Calculations on AgGaSe2 (P3m1) with DFT (r2SCAN) yield a volume of 21.9 Å³/atom. Experimentally, AgGaSe2 (I-42d) has a volume of 24.26 Å³/atom (diffraction).
Calculations on Fe3Pt2Pd3 (P-4m2, tetragonal) (in the Fe3Pt2Ni3 lattice) with revTPSS yield a net moment of 1.30 μB/atom.
Calculations on Mo4TiSSe9 (P3m1, trigonal) with hybrid DFT (HSE06) yield a density of states within about 0.4 eV of the Fermi level of 0.418 states/eV per atom.
With DFT (PBEsol), we obtain for ZrVMoGa4 (I-4m2, tetragonal) an energy of formation of -0.41 eV/atom.
With DFT (r2SCAN), we obtain for Mg5CuNi2O8 (P4/mmm, tetragonal) (remark: doubtful) a density of states within about 0.4 eV of the Fermi level of 0.075 states/eV per atom, a spin polarisation near the Fermi level of 72.04 %, a shear modulus (Hill average) of 114.0 GPa, a Young's modulus (Hill average) of 283.2 GPa, an elastic constant C11 of 318.2 GPa and an elastic constant C12 of 110.2 GPa.
With PET-OMAD-S (machine-learned potential), we obtain for Li2HgBr4 (Ama2, orthorhombic) an energy relative to the I-42m order of 12.46 meV/atom.
Calculations on Cd6TeS5 (P31m, trigonal) with PBE0 yield a calculated band gap of 2.58 eV.
Calculations on VCu3 (P63/mmc, hexagonal) with DFT (PBEsol) (remark: not the ground state) yield an energy of formation of 0.20 eV/atom.
Calculations on cubic CaVO3 (Pm-3m, cubic) with SCAN+rVV10 yield a net moment of 0.19 μB/atom.
With DFT (PBEsol), we obtain for Ba2IrO4 (I4/mmm, tetragonal) (+1% (001) biaxial strain) a volume of 15.2 Å³/atom.
With hybrid DFT (HSE06), we obtain for K3TaSe3Te (Cmc21) a calculated smallest direct gap of 2.565 eV.
Calculations on TaNi2Al5 (I4/mmm) with MACE-MPA-0 (machine-learned potential) yield an energy of formation of -0.46 eV/atom.
Calculations on Ni2AlB2 (Cmmm) with DFT (PBEsol) yield a density of 6.066 g/cm³, a mean distance to the nearest neighbour of 2.016 Å, a lattice constant a of 2.973 Å, a lattice constant b of 11.01 Å, a lattice constant c of 2.776 Å and a mean distance from the Ni site to its 6 nearest neighbours of 2.159 Å.
With DFT (PBEsol), we obtain for Gd2Mn2O7 (C2/m) (-2.4% uniaxial strain along [100]) a calculated band gap of 0.00 eV.
Calculations on YAg2Si2 (I4/mmm, tetragonal) with SCAN+rVV10 yield a volume of 17.9 Å³/atom.
Calculations on TiW2Al5 (P4/mmm, tetragonal) (under uniaxial strain of +0.5% in the [110] direction) with DFT (r2SCAN) yield a density of states within about 0.2 eV of the Fermi level of 0.548 states/eV per atom, an energy relative to the unstrained cell of 0.283 meV/atom and a uniaxial stress, positive in tension of 1.327 GPa.
Calculations on Zr4S5Se2Te (P3m1, trigonal) (under an applied pressure of 8 GPa) with r²SCAN+D3(BJ) yield a change in volume of -13.74 %.
With DFT (r2SCAN), we obtain for barium metaniobate (Pmma, orthorhombic) (+2.4% biaxial strain in (001), no Poisson relaxation) an energy relative to the unstrained cell of 16.98 meV/atom and a mean in-plane stress, positive in tension of 8.024 GPa.
Calculations on hexagonal ZrO (P-62m) with DFT (PBEsol) yield a density of states within about 0.2 eV of the Fermi level of 0.052 states/eV per atom.
Calculations on TaNb2WSe8 (P-6m2, hexagonal) with GFN1-xTB (tight binding) yield a density of states within about 0.4 eV of the Fermi level of 0.786 states/eV per atom.
Calculations on CdZn4O5 (I4/mmm) (+1% biaxial strain in the (001) plane) with hybrid DFT (HSE06) yield a calculated band gap of 1.53 eV.
Calculations on Ni7Ge (P-6m2, hexagonal) (+2.4% (0001) biaxial strain) with rVV10 yield a net moment of 0.35 μB/atom.
Calculations on ScPt5As (P4/mmm, tetragonal) (in the ScPt5P lattice) with hybrid DFT (HSE06) yield a density of states within about 0.2 eV of the Fermi level of 0.102 states/eV per atom, a shear modulus (Hill average) of 99.98 GPa, a Young's modulus (Hill average) of 266.2 GPa, an elastic constant C11 of 374.5 GPa, an elastic constant C12 of 219.1 GPa and an elastic constant C13 of 197.8 GPa.
With rev-vdW-DF2, we obtain for SnSSe (Pm, monoclinic) a volume of 24.9 Å³/atom.